DFT results

With GFN1-xTB (tight binding), we obtain for B1 PbTe a volume of 30.2 Å³ per atom. When it is measured, the volume is 33.61 Å³/atom (298 K, diffraction).
Calculations on EuSnN2 (P3m1) with GGA-PBEsol (remark: doubtful) yield a density of states within about 0.2 eV of the Fermi level of 1.057 states/eV per atom and a spin polarisation near the Fermi level of 88.43 %.
Calculations on TlAsF6 (R-3) with GGA-PBEsol yield a formation energy of -2.15 eV per atom.
With TPSS, we obtain for Ca3CTe (Pm-3m) (-1.5% uniaxial strain along [001]) a calculated band gap of 0.00 eV.